At the r2SCAN meta-GGA level, K2HfCl2I4 (C2/m) shows an a-axis length of 12.97 Å, a b-axis lattice constant of 8.196 Å, a unit-cell parameter c of 8.131 Å, a mass density of 4.087 g/cm3, a nearest-neighbor distance averaged over all atoms of 2.805 Å and a β (conventional cell) of 128.3 degrees.
At the r2SCAN meta-GGA level, CrPd$_4$ (I4/m, No. 87) (remark: not the ground state) shows an a-axis length of 6.156 Å, a unit-cell parameter c of 3.914 Å, a mass density of 10.69 g/cm3 and a nearest-neighbor distance averaged over all atoms of 2.740 Å.
At the r2SCAN meta-GGA level, Mg$_5$PdIn (P4/mmm, No. 123) shows an a-axis length of 4.546 Å, a unit-cell parameter c of 7.127 Å, a mass density of 3.864 g/cm3 and a nearest-neighbor distance averaged over all atoms of 2.816 Å.
According to r2SCAN+D3(BJ), HfZrTiSe$_6$ (P312, No. 149) (at 1 GPa) has an a-axis length of 6.375 Å, a unit-cell parameter c of 6.022 Å, a mass density of 6.201 g/cm3, a nearest-neighbor distance averaged over all atoms of 2.591 Å, a distance from titanium to the closest atom in its first coordination shell of 2.572 Å and a maximum first-shell bond length around titanium of 2.572 Å.
At the r2SCAN meta-GGA level, alpha-copper indium diselenide shows an a-axis length of 5.805 Å, a unit-cell parameter c of 11.67 Å, a mass density of 5.679 g/cm3, a nearest-neighbor distance averaged over all atoms of 2.473 Å and an average distance between In and its 4 nearest neighbours of 2.621 Å. In the lab, it shows a = 5.785, c = 11.57 Å (chalcopyrite, 298 K) and a density of 5.77 g/cm³ (chalcopyrite).
According to r2SCAN meta-GGA, silicon diselenide (I$\bar{4}$2d, No. 122) has an a-axis length of 5.887 Å, a unit-cell parameter c of 9.148 Å, a mass density of 3.897 g/cm3, a nearest-neighbor distance averaged over all atoms of 2.289 Å, a distance from selenium to the closest atom in its first coordination shell of 2.289 Å and a maximum first-shell bond length around selenium of 2.289 Å. In the lab, SiSe2 (phase not stated) shows a density of 3.665 g/cm³.
At the r2SCAN+D3(BJ) level, AgNCO (P2$_1$/m, No. 11) shows an a-axis length of 3.296 Å, a b-axis lattice constant of 6.151 Å, a unit-cell parameter c of 5.608 Å, a mass density of 4.385 g/cm3, a nearest-neighbor distance averaged over all atoms of 1.422 Å and a β (conventional cell) of 93.08 degrees. Experimentally, AgNCO (P21/m) has a = 5.474, b = 6.378, c = 3.417 Å (neutron powder diffraction, on the paper's own axes) and a density of 4 g/cm³ (cyanate).
According to r2SCAN meta-GGA, Cu2ZnSnSe4 (I-42m) has an a-axis length of 5.689 Å, a unit-cell parameter c of 11.42 Å, a mass density of 5.634 g/cm3 and a nearest-neighbor distance averaged over all atoms of 2.438 Å. Experiment gives Cu2ZnSnSe4 (I-42m) a = 5.681, c = 11.34 Å (stannite, 300 K) and a density of 5.67 g/cm³ (stannite, 298 K).
At the r2SCAN+D3(BJ) level, HfSeTe (P3m1, No. 156) (+2.4% uniaxial strain along [11-20]) shows an a-axis length of 3.866 Å, a unit-cell parameter c of 19.46 Å, a mass density of 7.515 g/cm3, a nearest-neighbor distance averaged over all atoms of 2.757 Å, a distance from tellurium to the closest atom in its first coordination shell of 2.855 Å and a maximum first-shell bond length around tellurium of 2.895 Å.
At the r2SCAN meta-GGA level, ZnIn$_2$SnO$_6$ (R3, No. 146) (+1.2% uniaxial strain along [0001]) shows an a-axis length of 5.383 Å, a unit-cell parameter c of 14.50 Å, a mass density of 6.978 g/cm3, a nearest-neighbor distance averaged over all atoms of 2.053 Å, a distance from zinc to the closest atom in its first coordination shell of 2.031 Å and a maximum first-shell bond length around zinc of 2.031 Å.
According to r2SCAN meta-GGA, α-tin(II) sulfide (Pnma, No. 62) (at 1 GPa) has an a-axis length of 11.18 Å, a b-axis lattice constant of 3.951 Å, a unit-cell parameter c of 4.455 Å, a mass density of 5.086 g/cm3, a nearest-neighbor distance averaged over all atoms of 2.634 Å and a distance from tin to the closest atom in its first coordination shell of 2.634 Å. In experiments on SnS (Pnma), a = 11.2, b = 3.987, c = 4.334 Å (diffraction, on the paper's own axes). In experiments on SnS (Pnma) at ambient pressure, the density is 5.08 g/cm³ (288 to 298 K).
According to r2SCAN meta-GGA, MnPd$_3$ (R$\bar{3}$m, No. 166) has an a-axis length of 5.515 Å, a unit-cell parameter c of 6.760 Å, a mass density of 10.47 g/cm3, a nearest-neighbor distance averaged over all atoms of 2.758 Å and an average distance between Mn and its 12 nearest neighbours of 2.758 Å.
At the DFT (PBEsol) level, Fe3Ge (Pm-3m) shows an a-axis length of 3.583 Å, a mass density of 8.671 g/cm3, a nearest-neighbor distance averaged over all atoms of 2.533 Å and an average distance between Fe and its 12 nearest neighbours of 2.533 Å. As measured, Fe3Ge (Pm-3m) has a = 3.66 Å (cubic L1_2 (ε1)).
According to r2SCAN meta-GGA, ordered Sn$_{0.25}$Si$_{0.75}$ (P$\bar{3}$m1, No. 164) (at 1.5 GPa) has an a-axis length of 4.000 Å, a unit-cell parameter c of 13.30 Å, a mass density of 3.659 g/cm3, a nearest-neighbor distance averaged over all atoms of 2.406 Å, a distance from tin to the closest atom in its first coordination shell of 2.513 Å and a maximum first-shell bond length around tin of 2.592 Å.
According to r2SCAN meta-GGA, Sc$_2$S$_2$Te (Immm, No. 71) (+4.5% biaxial strain in the (100) plane) has an a-axis length of 3.832 Å, a b-axis lattice constant of 5.321 Å, a unit-cell parameter c of 13.20 Å, a mass density of 3.475 g/cm3, a nearest-neighbor distance averaged over all atoms of 2.635 Å and a distance from sulfur to the closest atom in its first coordination shell of 2.556 Å.
At the r2SCAN meta-GGA level, RbKCaSnO4 (P2/m) shows an a-axis length of 5.872 Å, a b-axis lattice constant of 3.345 Å, a unit-cell parameter c of 6.516 Å, a mass density of 4.701 g/cm3, a nearest-neighbor distance averaged over all atoms of 2.304 Å and a β (conventional cell) of 106.5 degrees.